We ran DFT-HSE06 on Pb3SnS4 (space group Cmmm) and found that its calculated minimum direct band gap is 0.424 eV.
We ran GW (G₀W₀@r2SCAN) on AgHS (space group Pmc2_1, no. 26) and found that its calculated minimum direct band gap is 2.455 eV.
When AgAlS2 (space group P3m1, no. 156) is calculated with DFT-HSE06, the calculated minimum direct band gap is 2.936 eV, the isotropic shear modulus μ (Hill approximation) is 34.28 GPa, the Hill Young's modulus E_H is 90.26 GPa, the elastic modulus C11 is 132.4 GPa, the elastic modulus C12 is 52.65 GPa and the elastic modulus C13 is 47.64 GPa. As measured, AgAlS2 (chalcopyrite, I-42d) has a band gap of 3.13 eV.
We ran DFT-HSE06 on GaVO4 (space group C2/m, no. 12) (on the lattice of GaNbO4) and found that its calculated minimum direct band gap is 3.576 eV.
When InSH (space group Pm, no. 6) (+1% uniaxial strain along [001]) is calculated with HSE06+D3, the calculated minimum direct band gap is 2.562 eV, the directional harmonic mean hole mass ⟨1/m_h*⟩⁻¹ is 2.675 m₀, the strain-induced change in total energy is 0.344 meV atom⁻¹ and the σ_uniaxial (tensile > 0) is 0.576 GPa.
We ran HSE06@PBE on MgZnO2 (space group Pm) and found that its calculated minimum direct band gap is 3.775 eV. Experimentally, MgZnO2 (alloy, P63mc) has a band gap of 4.5 eV (film).
We ran DFT-PBEsol on α-quartz GeO2 and found that its calculated minimum direct band gap is 3.420 eV. In the lab, GeO2 (P3121) shows a band gap of 6.6 eV (hexagonal, quartz type).
We ran DFT-r2SCAN on Li10SiP2S12 (space group P42mc) and found that its calculated minimum direct band gap is 2.910 eV.
When HfS3 (space group P2_1/m, no. 11) (-1.5% uniaxial strain along [100]) is calculated with TASK, the calculated minimum direct band gap is 1.989 eV. When HfS3 (monoclinic ZrSe3-type, P21/m) is measured, the smallest direct gap is 2.3 eV (nanostructure, UV-vis-NIR absorption).
We ran HSE06+D3(BJ) on C10H4Cl4N2O2 (space group C2/c, no. 15) (at 6 GPa) and found that its calculated minimum direct band gap is 3.417 eV.
When ordered ZrI2.5Br0.5 (space group Amm2, no. 38) (on the lattice of Zr2I5Cl) is calculated with HSE06+D3(BJ) (remark: doubtful: a control may not isolate what it is meant to, or may not be quite as described), the calculated minimum direct band gap is 0.847 eV.
When SnS2O8 (space group C2/m, no. 12) (at 3 GPa) is calculated with r2SCAN+rVV10, the calculated minimum direct band gap is 3.626 eV.